Calculated properties

Formula; Space group; System; observed; Method; Remark; Result
K2LaNdO4; I-4m2; -; -; DFT-PBEsol; doubtful; hole mass (harmonic mean over directions) 5.521 m_e
2H-SnS2; -; at 6 GPa; "SnS2 (1T layered, P-3m1) at ambient pressure: a = 3.65, c = 5.9 Å; SnS2 (berndtite, P-3m1) at ambient pressure: density 4.5 g/cm³ (synthetic)"; PBE+D3(BJ); -; "lattice constant a 3.602 Å; lattice constant c 5.311 Å; density 5.088 g/cm³; mean distance to the nearest neighbour 2.548 Å; shortest distance from Sn to its first shell of neighbours 2.548 Å; longest distance from Sn to its first shell of neighbours 2.548 Å"